First-principles data

With r2SCAN, we obtain for Cu2WMoO8 [P-1] a mean atomic volume of 11.1 Å^3/atom. Calculations on tetragonal GaAlSiS$_4$ [I-4, no. 82] with r2SCAN yield a mean atomic volume of 24.5 Å^3/atom. Calculations on ScCoRuSi [F-43m] with r2SCAN yield a mean atomic volume of 13.1 Å^3/atom. Calculations on Ce2 Ge4 O16 Pb1 Th1 [P1] with r2SCAN yield a mean atomic volume of 12.6 Å^3/atom. With HSE06, we obtain for rhombohedral Ge$_2$Si$_{17}$ [R3, no. 146] a mean atomic volume of 20.4 Å^3/atom. With HSE06, we obtain for clinopyroxene NaInGe$_2$O$_6$ a mean atomic volume of 12.7 Å^3/atom. In experiments on NaInGe2O6 (C2/c), the volume is 12.54 Å³/atom (293 K, diffraction). Calculations on triclinic GdHf$_6$NbO$_{16}$ [P1, no. 1] with r2SCAN yield a mean atomic volume of 11.5 Å^3/atom. With r2SCAN, we obtain for rhombohedral Zr$_{13}$Hg$_6$N$_8$ [R-3m, no. 166] a mean atomic volume of 16.2 Å^3/atom. With r2SCAN, we obtain for BaTh2(CN2)2N2 [R-3m, #166] a mean atomic volume of 17.5 Å^3/atom. With r2SCAN, we obtain for trigonal RhAuBi$_2$ [P-3m1, no. 164] a mean atomic volume of 23.4 Å^3/atom. With r2SCAN+U, we obtain for alpha-AgVO$_3$ a mean atomic volume of 14.4 Å^3/atom. Experiment gives AgVO3 (C2/c) a volume of 14.08 Å³/atom (diffraction). With r2SCAN, we obtain for trigonal Ir$_8$O [P-3m1, no. 164] a mean atomic volume of 14.7 Å^3/atom. Calculations on orthorhombic WMoB$_2$ [Pmc2$_1$, no. 26] with r2SCAN yield a mean atomic volume of 10.3 Å^3/atom. With r2SCAN, we obtain for NiCu6Sn2 [P3m1] a mean atomic volume of 13.5 Å^3/atom. With r2SCAN, we obtain for trigonal B$_3$AsP$_2$ [P3m1, no. 156] a mean atomic volume of 12.3 Å^3/atom. Calculations on fluorite-type MgF$_2$ with r2SCAN+rVV10 yield a mean atomic volume of 9.8 Å^3/atom. As measured, MgF2 (P42/mnm) has a volume of 10.87 Å³/atom (diffraction).